| crystal | symmetry | system | observed | functional | remark | result |
|---|---|---|---|---|---|---|
| Y2Nb16C9 | R3m, No. 160 | distant dopant pair | - | PET-OMat-S (machine-learned potential) | - | interaction energy of the pair (negative for attraction) -0.173 eV |
| Pt4Pd3Sb | I4/mmm | - | - | HSE12s | - | computed band gap 0.00 eV |
| RhCoAl2 | Fm-3m, No. 225 | (110) face, 12.3-Å-thick slab | - | r2SCAN meta-GGA | - | density of states within about 0.2 eV of the Fermi level 0.405 states/eV per atom |
| IrRhCoAl3 | P4mm, No. 99 | (110) face, 6.2-Å-thick slab | - | PBEsol+DMFT | - | largest lasting moment of a d shell in the paramagnet 0.366 μB; largest instantaneous moment of a d shell 1.425 μB; mass enhancement of the quasiparticles 1.351 |
| YZrGe | P4/nmm, No. 129 | (100) face, 8.3-Å-thick slab | - | r2SCAN meta-GGA | - | work function 3.43 eV |
| fergusonite GdTaO4 | C2/c, No. 15 | (110) face, 4.8-Å-thick slab | - | PBEsol+SOC | - | largest spin moment on one atom 6.727 μB; largest orbital moment on one atom, in size 0.018 μB |
| Mg3La3Ir2Au | P-62m, No. 189 | - | - | r2SCAN meta-GGA | - | density of states within about 0.2 eV of the Fermi level 0.679 states/eV per atom |
| Na3SeH | Pm-3m | - | - | rVV10 | - | bulk modulus 29 GPa |
| Nb2Ti3C5 | C2/m, No. 12 | - | - | SevenNet-l3i5 (machine-learned potential) | - | lowest optical phonon at the zone centre (negative if imaginary) 151.9 cm⁻¹ |
| CuSiO3 | P2_1/m, No. 11 | Re_Cu, 1/6 substitution | undoped CuSiO3 (dehydrated dioptase, R-3): band gap 3.52 eV (powder, 300 K, UV-VIS reflectance) | rev-vdW-DF2 | not the ground state; doubtful | computed widest gap near the Fermi level 0.426 eV |
| PbSn3S4 | Pm, No. 6 | - | - | r2SCAN+rVV10 | - | volume 24.6 Å³ per atom |
| BeZnS2 | Pmn2_1, No. 31 | - | - | HSE06 hybrid DFT | - | volume 16.9 Å³ per atom |
| alpha-cristobalite SiO2 | - | (101) face, 4.1-Å-thick slab | bulk SiO2 (α-quartz, P3121): band gap 8.9 eV | HSE06 hybrid DFT | doubtful | computed band gap 7.28 eV |
| Hf2MnB2 | P4/mbm, No. 127 | (101) face, 8.7-Å-thick slab | - | DFT (PBEsol) | - | mean distance to the nearest neighbour 2.137 Å; distance between the film's outermost nuclei 8.025 Å; shortest distance between two atoms 1.732 Å |
| ordered GeS0.25Te0.75 | Cm, No. 8 | neutral V_Te (site 1 of 4), 32-atom cell, chemical potentials of the pure elements | - | HSE06 hybrid DFT | - | formation energy 1.72 eV |
| Cs3TlCd2Ti2O8 | P-4 | - | - | r2SCAN50+SOC | - | median energy of the optical transitions 11.91 eV |